Computed values

- V10B4PbSi (space group I422): LAK density of states within about 0.4 eV of the Fermi level 0.436 states/eV per atom
- BiIn2Sb (space group P4mm): LDA density of states within about 0.4 eV of the Fermi level 0.355 states/eV per atom
- rhombohedral YOF (space group R-3m): LDA calculated smallest direct gap 4.909 eV [experimental value: band gap = 7.2 eV (powder)]
- AlGaInS2Te2 (space group Pm): PBE formation energy -0.40 eV per atom
- GeN4SiSn (010) surface (space group P2_1/m), 4.7 Å thick: PBE electron affinity 5.71 eV
- MoSSe3W (space group Pmn2_1), two-dimensional structure, 1L nanosheet: PBE+D3(BJ) (remark: doubtful) ionization potential 5.14 eV
- HfS2 (space group P63/mmc), sheet, 2 layers: r²SCAN calculated smallest direct gap 1.501 eV
- cadmium zirconate (space group R3c): LDA formation energy -2.94 eV per atom
- AlInN2 (11-20) surface (space group P3m1), 6.6 Å thick: LDA electron affinity 4.52 eV
- Bi2Sb2Se3Te3 (space group C2/m), two-dimensional structure, 1L nanosheet: PBE+D3(BJ) calculated smallest direct gap 0.992 eV
- GaInN2 (space group Pmn2_1): PET-MAD-S 1.6 (machine-learned potential) volume 13.3 Å³ per atom
- L12 MnPt3 (111) surface, 6.8 Å thick: r²SCAN net magnetic moment 1.24 μB per atom
- C2K2Pt (11-20) surface (space group P-3m1), 10.2 Å thick: vdW-DF-C09 electron affinity 1.35 eV
- fcc silver (001) surface, 18.2 Å thick: rev-vdW-DF2 (remark: doubtful: it includes the strain energy of another functional's geometry) surface energy 1.05 J/m² [experimental value: Ag (Fm-3m): mean surface energy = 1.14 J/m²]
- Al5Mo (space group R-3c), neutral Mo vacancy (V_{Mo}), 48-atom host supercell: r²SCAN density of states within about 0.4 eV of the Fermi level 0.258 states/eV per atom
- GeNiPtSi (100) surface (space group Pmn2_1), 10.7 Å thick: PBEsol mean distance to the nearest neighbour 2.338 Å, distance between the film's outermost nuclei 9.033 Å, shortest distance between two atoms 2.269 Å